How well do first-principles methods describe MnZn (Pm-3m)?

Volume: calculated: WC 12.69 Å³/atom; GGA-PBEsol 12.71 Å³/atom; MACE-MPA-0 (machine-learned potential) 13.73 Å³/atom; PW91 13.34 Å³/atom; GGA-PBE 13.41 Å³/atom; optB86b-vdW 12.98 Å³/atom; MS2 12.78 Å³/atom; BLYP 14.24 Å³/atom; PET-OMat-S (machine-learned potential) 13.61 Å³/atom; CHGNet 0.3.0 (machine-learned potential) 13.97 Å³/atom; DFT-LDA 12.15 Å³/atom; optB88-vdW 13.12 Å³/atom; SevenNet-0 (machine-learned potential) 13.64 Å³/atom | experiment: 14.47 Å³/atom (diffraction)
Lattice constant a: calculated: GGA-PBEsol 2.94 Å | experiment: 3.07 Å (diffraction)